DFT results

We ran TASK on Ga2Al4P3Sb3 (P-4m2) (-2.4% biaxial strain in the (001) plane) and found that its theoretical band gap is 1.13 eV.

When La2Pt8P (Amm2, #38) is calculated with PET-OMAD-S (machine-learned potential) (remark: without LO-TO splitting), the top optical phonon is 431 cm⁻¹.

We ran DFT-LDA on Sn3Ge5Si6 (Cm) (remark: doubtful: it includes the strain energy of another functional's geometry) and found that its energy of formation is 0.08 eV per atom.

When Ge3S4Te2 (P-3m1, #164) is calculated with rev-vdW-DF2, the theoretical band gap is 0.00 eV.

We ran GGA-PBEsol on Rb2NaHoF6 (I4/m, #87) and found that its net moment is 0.40 μB per atom.

When Ga4Te2SeS (Pm, #6) (+2% strain applied along the [010] axis) is calculated with HSE06+D3, the volume is 27.6 Å³ per atom.

We ran SevenNet-l3i5 (machine-learned potential) on WIrCoCu (F-43m) (at 2 GPa) and found that its volume is 13.5 Å³ per atom.

We ran HSE06+D3(BJ) on P (Pa-3, #205) (under an applied pressure of 6 GPa) and found that its theoretical band gap is 0.00 eV. Experimentally, P (orthorhombic layered black phosphorus, Cmce) at ambient pressure has a band gap of 0.3 eV (electrical measurements).

We ran DD-r2SCANH on Na2LiSbSe4 (I-4, #82) and found that its theoretical band gap is 3.07 eV.

We ran HSEsol on skippenite (Bi2Se2Te) (R-3m, #166) (+2.4% strain applied along the [0001] axis) and found that its theoretical band gap is 1.39 eV. In experiments on unstrained Bi2Se2Te (alloy, R-3m), the band gap is 0.25 eV (ARPES at 10-80 K).

When Sr3NiN3 (Cmcm, #63) is calculated with HSE, the largest spin moment on one atom is 0.552 μB.

When InAl3N3As (Cm, #8) (using the InAl3N3P cell parameters) is calculated with PET-OMat-S (machine-learned potential), the shear modulus (Hill average) is 34.51 GPa, the Young's modulus (Hill average) is 93.11 GPa, the Poisson's ratio (Hill average) is 0.349, the longitudinal speed of sound in a polycrystal is 5.927 km/s, the transverse speed of sound in a polycrystal is 2.853 km/s and the elastic Debye temperature is 384.6 K.

When pyrite-type PbO2 is calculated with vdW-DF3-opt1, the shear modulus (Hill average) is 62.05 GPa, the Young's modulus (Hill average) is 163.9 GPa, the elastic constant C11 is 219.2 GPa, the elastic constant C12 is 118.7 GPa, the elastic constant C44 is 71.46 GPa and the Poisson's ratio (Hill average) is 0.321.

When Pb2MgS3 (Amm2, #38) is calculated with r²SCAN, the energy of formation is -0.86 eV per atom.

We ran r²SCAN on MoRh2Al3 (P4/mmm, #123) and found that its volume is 13.8 Å³ per atom.

We ran GW (G₀W₀@r2SCAN) on Ba3ZnTaNbO9 (P3m1) (on the lattice of Sr3ZnTaNbO9) and found that its theoretical smallest direct gap is 5.114 eV.